Calculated properties

According to hybrid DFT (HSE06), a vanadium dopant on a cadmium site (site 2 of 2) in Hg2Cd2MgTe5 in #8 (1 out of 6) (remark: doubtful) has a computed max. energy gap near E_F of 0.823 eV.
According to DFT-PBEsol, Zn substituting for Ga in ScAg2GaS4 in I-4 (1 in 5) has a computed max. energy gap near E_F of 1.768 eV and a computed energy gap between occupied and unoccupied states of 0.000 eV.
According to r2SCAN+D3(BJ)-ATM, Au substituting for Mg in MgGeP2 in I-42d (1 in 10) (remark: doubtful: a missing or small moment may come from starting with too little spin, or none) has a computed max. energy gap near E_F of 1.052 eV and a computed energy gap between occupied and unoccupied states of 0.000 eV. Experimentally, undoped MgGeP2 (sphalerite, F-43m) has a band gap of 2.0 eV.
At the DFT (r2SCAN) level, a lead dopant on a scandium site in Sc2BaO4 in #141 (1 out of 8) shows a computed max. energy gap near E_F of 2.473 eV and a computed energy gap between occupied and unoccupied states of 0.000 eV.
According to DFT-PBEsol, a sodium dopant on a germanium site in α-cristobalite GeO2 (1 out of 8) (remark: doubtful) has a computed max. energy gap near E_F of 1.773 eV. In the lab, undoped GeO2 (rutile, P42/mnm) shows a band gap of 4.6 eV (single crystal, spectroscopic ellipsometry).
At the EV93 level, the neutral oxygen self-interstitial in SnMgO2 in #39 (cell size N_atoms = 32) shows a computed max. energy gap near E_F of 0.412 eV and a computed energy gap between occupied and unoccupied states of 0.401 eV.
According to RS-DDH, a bismuth dopant on an aluminum site in rhombohedral perovskite AlLaO3 (1 out of 8) has a computed max. energy gap near E_F of 4.758 eV and a computed energy gap between occupied and unoccupied states of 4.758 eV. In the lab, undoped AlLaO3 (R-3c) shows a band gap of 5.6 eV (single crystal, optical measurement).
According to hybrid DFT (HSE06), a neutral iodine vacancy defect (site 1 of 2) in AuCsI4O12 in #5 (cell size N_atoms = 36) has a computed max. energy gap near E_F of 2.366 eV, a computed energy gap between occupied and unoccupied states of 2.366 eV, a total magnetic moment per cell of 1 μB and a maximum spin magnetic moment on a single atom of 0.473 μB. When undoped AuCsI4O12 (C2) is measured, the band gap is 2.6 eV.
According to hybrid DFT (HSE06), a calcium dopant on a palladium site (site 3 of 3) in vysotskite (PdS) in #84 (1 out of 16) has a computed max. energy gap near E_F of 0.945 eV and a computed energy gap between occupied and unoccupied states of 0.945 eV. As measured, PdS (P42/m) has a band gap of 1.6 eV (approximate, n-type).
At the DFT (LDA) level, a silicon dopant on a phosphorus site (site 2 of 2) in Al3PSb2 in #156 (1 out of 8) shows a computed max. energy gap near E_F of 0.313 eV and a computed energy gap between occupied and unoccupied states of 0.000 eV.
According to mTASK, Ge substituting for Al in CuAlCl4 in I-4 (1 in 5) has a computed max. energy gap near E_F of 3.607 eV and a computed energy gap between occupied and unoccupied states of 0.517 eV. Experimentally, undoped CuAlCl4 (P-42c) has an optical gap of 4.3 eV (powder, diffuse reflectance edge).
At the hybrid DFT (HSE06) level, a neutral sulfur vacancy defect (site 2 of 5) in ZnHg3CdS5 in #8 (cell size N_atoms = 30) shows a computed max. energy gap near E_F of 1.332 eV and a computed energy gap between occupied and unoccupied states of 1.332 eV.